Within DFT (LDA), SrPtO3 (P6322) is found to have a harmonic mean of the directional hole effective masses of 2.074 m0.

ScTi₂As (Cmcm, orthorhombic) (on the lattice of ScZr2As) was studied in DFT (r2SCAN), where its bulk modulus equals 53 GPa.

In₃AlN₂Sb₂ (Cm, monoclinic) was studied in hybrid DFT (HSE06), where its computed band gap equals 0.00 eV.

Within DFT-PBEsol, PbMgSSe (R3m, rhombohedral) (R3m order with 50% unlike pairs) is found to have an energy relative to the R3̄m ordering of -3.228 meV per atom.

Within HSE06+D3(BJ), C6H6ClN (P21/m) (remark: doubtful: it includes the strain energy of another functional's geometry) is found to have a formation energy from the elements of -0.09 eV per atom.

Measurements on IrSe2 (Pnma) find a volume of 19.35 Å³/atom (diffraction). IrSe₂ (iridium(IV) selenide) (Pa3̄, cubic) was studied in DFT (r2SCAN), where its atomic volume equals 18.5 A^3/atom.

Within HSE06+D3(BJ), AsAt3 (R-3) is found to have a minimum optical phonon frequency ω_min at the Γ point (imaginary modes negative) of 34.90 1/cm.

Ti₂PtNiSi₂ (R3m, rhombohedral) was studied in hybrid DFT (HSE06), where its absorption edge at α = 10 μm⁻¹ equals 1.970 eV, its power reflection coefficient at 589 nm equals 50.66 %, its refractive index at 589 nm equals 5.763, its imaginary part of the refractive index at 589 nm equals 0.992, its refractive index at 193 nm equals 1.895 and its imaginary part of the refractive index at 193 nm equals 2.203.

Within r2SCAN+rVV10, GeWS₂Se₂ (P3̄m1, trigonal) is found to have a theoretical density of 6.559 g/cm³, an average nearest-neighbor distance of 2.475 Å, a unit-cell parameter a of 3.383 Å, a lattice parameter c of 12.22 Å and an average distance from the Ge site to its 6 nearest neighbors of 2.398 Å.

Within PET-OMat-S (machine-learned potential), Bi₃RuTi₂O₉ (C2/m, monoclinic) is found to have a minimum optical phonon frequency ω_min at the Γ point (imaginary modes negative) of -217.8 1/cm.

Cs2CuBrCl6 (I4/mmm) (+3% shear strain between [001] and [100]) was studied in hybrid DFT (HSE06), where its average nearest-neighbor distance equals 2.554 Å, its minimum first-shell distance around Cs equals 3.790 Å and its maximum distance from Cs to its first-shell neighbors equals 3.997 Å.

Hf₂Zr₂CN₃ (P3m1, trigonal) was studied in MACE-MPA-0 (machine-learned potential), where its formation energy from the elements equals -1.51 eV per atom.

Within DFT-PBEsol, Au₂Ga₂S₃Te (C2, monoclinic) (remark: without LO-TO splitting) is found to have a top zone-centre optical mode of 338 1/cm.

UPdGa (P6̄2m, hexagonal) was studied in DFT-PBEsol, where its computed band gap equals 0.00 eV.

Within mTASK, Bi₂GeN₂O₂ (P3̄m1, trigonal) is found to have a harmonic mean of the directional hole effective masses of 1.078 m0 and a median ħω of optical transitions of 5.797 eV.

Within DFT-PBEsol, Cr₃FeS₄ (I4̄2m, tetragonal) (remark: doubtful) is found to have a formation energy from the elements of -0.36 eV per atom.

Zr₄SnS₇Se₃ (P3m1, trigonal) was studied in PET-OMAD-S+D3(BJ) (machine-learned potential), where its formation energy from the elements equals -1.37 eV per atom.

Within DFT-PBEsol, Pb₂ZnS₂Se (Cmc2₁, orthorhombic) (-1.5% biaxial strain in the (001) plane) is found to have a conduction-band effective mass of 0.36 m0.

GeS (germanium(II) sulfide) (P2₁/m, monoclinic) was studied in rev-vdW-DF2, where its Hill shear modulus equals 23.03 GPa and its VRH Young's modulus equals 46.14 GPa.

SrHOBr (P6₃mc, hexagonal) was studied in DFT-PBEsol, where its harmonic mean of the directional hole effective masses equals 1.244 m0.

LaTiNi₂Ge₂ (P3̄m1, trigonal) was studied in hybrid DFT (HSE06), where its computed band gap equals 0.00 eV.

Within DFT-PBEsol, Ti₂TaAlIr₄Ru₈ (Fmm2, orthorhombic) is found to have an atomic volume of 14.0 A^3/atom.

BaPbSnBiO₆ (F4̄3m, cubic) was studied in hybrid DFT (HSE06), where its computed band gap equals 0.00 eV.

Within DFT (r2SCAN), Si₂CN₄ (Aea2, orthorhombic) (+0.5% uniaxial strain along [010]) (remark: doubtful) is found to have a harmonic mean of the directional hole effective masses of 2.065 m0.